DFT results

Hf2CN [R-3m] | r²SCAN | a-axis lattice constant 3.234 Å | unit cell dimension c 15.86 Å
LiZnN [F-43m] | GGA-PBEsol | a-axis lattice constant 4.851 Å; vs measured: a = 4.88 Å (antifluorite type)
trigonal Br$_{9}$Cs$_{3}$Sb$_{2}$, Mg$_{Sb}$ defect, 25% Mg | GGA-PBE | a-axis lattice constant 8.032 Å | unit cell dimension c 9.927 Å | mean dopant–neighbour distance over the 6 closest atoms 2.829 Å | per-atom volume change ΔV/V$_{0}$ -2.875 %
zircon-type HfO$_{4}$Si | GGA-PBEsol | a-axis lattice constant 6.561 Å | unit cell dimension c 5.961 Å | D$_{calc}$ 7.003 g/cm^3 | average nearest-neighbor distance ⟨d$_{NN}$⟩ 1.710 Å | mean bond length at the Hf site for 8-fold coordination 2.176 Å; vs measured: a = 6.569, c = 5.967 Å (zircon), density = 6.97 g/cm³ (hafnon, calculated from X-ray cell, synthetic)
scandium indium oxide ScInO$_{3}$ [R3c] | GGA-PBEsol | a-axis lattice constant 5.410 Å | unit cell dimension c 14.44 Å
rhombohedral KNbO$_{3}$ [R3m], Sr$_{K}$ defect, 14.3% Sr | GGA-PBE | a-axis lattice constant 5.699 Å | unit cell dimension c 6.983 Å | mean dopant–neighbour distance over the 12 closest atoms 2.803 Å | per-atom volume change ΔV/V$_{0}$ -2.314 %
Cl$_{5}$IMg$_{3}$ [P31m] | r²SCAN+D3(BJ) | a-axis lattice constant 6.403 Å | unit cell dimension c 6.274 Å | D$_{calc}$ 2.811 g/cm^3 | average nearest-neighbor distance ⟨d$_{NN}$⟩ 2.527 Å | mean interlayer distance 6.274 Å
calcium silver cobalt arsenide CaAgCoAs$_{2}$ [I$\bar{4}$m2] | GGA-PBEsol (remark: not the ground state) | a-axis lattice constant 4.142 Å | unit cell dimension c 10.60 Å | D$_{calc}$ 6.513 g/cm^3 | average nearest-neighbor distance ⟨d$_{NN}$⟩ 2.627 Å | shortest interatomic distance 2.485 Å
ordered Na$_{0.5}$Li$_{0.5}$TaO$_{3}$ [R3], Cd$_{Li}$ defect, 1 in 4 | GGA-PBEsol | a-axis lattice constant 5.400 Å | unit cell dimension c 13.70 Å | mean dopant–neighbour distance over the 6 closest atoms 2.418 Å | per-atom volume change ΔV/V$_{0}$ 1.823 %
ordered Hf$_{0.25}$Zr$_{0.5}$Ti$_{0.25}$O$_{2}$ [I$\bar{4}$] | r²SCAN | a-axis lattice constant 5.031 Å | unit cell dimension c 10.45 Å
C40 Si$_{2}$W, vanadium dopant on a tungsten site, 1 in 9 | r²SCAN | a-axis lattice constant 4.586 Å | unit cell dimension c 6.543 Å | mean dopant–neighbour distance over the 10 closest atoms 2.578 Å | per-atom volume change ΔV/V$_{0}$ -0.690 %
ordered Ga$_{0.5}$Al$_{0.5}$N [P3m1], Se$_{N}$ defect (site 3 of 6), 1 in 24 | GGA-PBEsol | a-axis lattice constant 3.183 Å | unit cell dimension c 15.50 Å | mean dopant–neighbour distance over the 4 closest atoms 2.311 Å | per-atom volume change ΔV/V$_{0}$ 3.758 %
AsGaInN [R3m] | GGA-PBE | a-axis lattice constant 3.807 Å | unit cell dimension c 18.77 Å
rock-salt TiN [Fm-3m], W substituting for Ti, 1 in 16 | DFT-LDA | a-axis lattice constant 4.183 Å | mean dopant–neighbour distance over the 6 closest atoms 2.120 Å | per-atom volume change ΔV/V$_{0}$ 0.500 %
F$_{2}$SeZr [P4/mmm], Ti$_{Zr}$ defect, 1 in 8 | GGA-PBE | a-axis lattice constant 4.173 Å | unit cell dimension c 5.120 Å | mean dopant–neighbour distance over the 4 closest atoms 2.014 Å | per-atom volume change ΔV/V$_{0}$ -2.015 %
Fe [Fm-3m] | GGA-PBEsol (remark: doubtful) | a-axis lattice constant 3.403 Å | D$_{calc}$ 9.416 g/cm^3 | average nearest-neighbor distance ⟨d$_{NN}$⟩ 2.406 Å | mean bond length at the Fe site for 12-fold coordination 2.406 Å; vs measured: Fe (Fm-3m): a = 3.577 Å (nanostructure); Fe (bcc, Im-3m): density = 7.874 g/cm³ (293 K)
scandium aluminum nitride Sc$_{2}$AlN$_{3}$ [I4/mmm] | GGA-PBE | a-axis lattice constant 3.125 Å | unit cell dimension c 13.07 Å | D$_{calc}$ 4.135 g/cm^3 | average nearest-neighbor distance ⟨d$_{NN}$⟩ 2.103 Å | mean bond length at the Al site for 6-fold coordination 2.168 Å
rhenium molybdenum oxide ReMoO$_{6}$, two-dimensional crystal | GGA-PBE | a-axis lattice constant 3.759 Å | cell parameter along the b axis 3.785 Å | average nearest-neighbor distance ⟨d$_{NN}$⟩ 1.811 Å | vertical distance between the top and bottom atoms 6.319 Å | average Mo nearest-neighbor distance 1.673 Å
CGe$_{5}$Si$_{6}$ [Pmm2], Sb$_{Si}$ defect (site 2 of 4), 1 in 12 | GGA-PBE | a-axis lattice constant 3.932 Å | cell parameter along the b axis 11.54 Å | unit cell dimension c 5.394 Å | mean dopant–neighbour distance over the 4 closest atoms 2.596 Å | per-atom volume change ΔV/V$_{0}$ 3.363 %
AuLi3 [Fm-3m], Ag substituting for Au, 1 in 8 | GGA-PBE | a-axis lattice constant 6.336 Å | mean dopant–neighbour distance over the 8 closest atoms 2.780 Å | per-atom volume change ΔV/V$_{0}$ 0.831 %
γ-HMnO$_{2}$ [P2$_{1}$/c] | r²SCAN | a-axis lattice constant 5.286 Å | cell parameter along the b axis 5.271 Å | unit cell dimension c 5.327 Å; vs measured: a = 5.3, b = 5.278, c = 5.307 Å (on the paper's own axes)
MnPTe$_{3}$, two-dimensional crystal | GGA-PBE | a-axis lattice constant 6.817 Å | vertical distance between the top and bottom atoms 3.548 Å
tantalum niobium carbide Ta$_{5}$NbC$_{6}$ [P2/m], P$_{C}$ defect (site 3 of 4), 8.33% P | GGA-PBEsol | a-axis lattice constant 5.513 Å | cell parameter along the b axis 3.178 Å | unit cell dimension c 7.801 Å | mean dopant–neighbour distance over the 6 closest atoms 2.422 Å | per-atom volume change ΔV/V$_{0}$ 3.876 %
barium tin oxide Ba$_{2}$SnO$_{4}$ [Pbam], Ga$_{Sn}$ defect, 1 in 4 | r²SCAN | a-axis lattice constant 6.520 Å | cell parameter along the b axis 10.09 Å | unit cell dimension c 3.827 Å | mean dopant–neighbour distance over the 6 closest atoms 2.344 Å | per-atom volume change ΔV/V$_{0}$ 6.513 %
ordered ZnS$_{0.75}$Se$_{0.25}$ [Amm2] | GGA-PBE | a-axis lattice constant 3.900 Å | cell parameter along the b axis 7.803 Å | unit cell dimension c 11.03 Å | D$_{calc}$ 4.320 g/cm^3 | average nearest-neighbor distance ⟨d$_{NN}$⟩ 2.371 Å | mean bond length at the Zn site for 4-fold coordination 2.389 Å
ordered Ge$_{0.5}$Si$_{0.5}$O$_{2}$ [I4$_{1}$md], Sn$_{Ge}$ defect, 1 in 6 | DFT-LDA | a-axis lattice constant 6.094 Å | unit cell dimension c 5.608 Å | mean dopant–neighbour distance over the 6 closest atoms 1.983 Å | per-atom volume change ΔV/V$_{0}$ 2.706 %
C3Si [P-4m2], under +1% of biaxial strain in the (001) plane | GGA-PBEsol | a-axis lattice constant 2.810 Å | unit cell dimension c 4.083 Å
CdZn2In2O6 [R3m], Al substituting for Zn (site 1 of 2), 1 in 8 | GGA-PBE | a-axis lattice constant 3.481 Å | unit cell dimension c 43.65 Å | mean dopant–neighbour distance over the 4 closest atoms 1.832 Å | per-atom volume change ΔV/V$_{0}$ -0.701 %
CaF2, (111) film, about 9 Å thick | r²SCAN | a-axis lattice constant 3.846 Å | average nearest-neighbor distance ⟨d$_{NN}$⟩ 2.359 Å
HfSTe, two-dimensional crystal | GGA-PBEsol | a-axis lattice constant 3.736 Å | vertical distance between the top and bottom atoms 3.206 Å
tin cadmium fluoride SnCd$_{2}$F$_{6}$ [I4/mmm] | GGA-PBE | a-axis lattice constant 3.940 Å | unit cell dimension c 16.98 Å | D$_{calc}$ 5.763 g/cm^3 | average nearest-neighbor distance ⟨d$_{NN}$⟩ 2.403 Å | shortest interatomic distance 2.387 Å
zirconium nitride Zr$_{3}$N$_{4}$ [I$\bar{4}$3d] | GGA-PBEsol | a-axis lattice constant 7.587 Å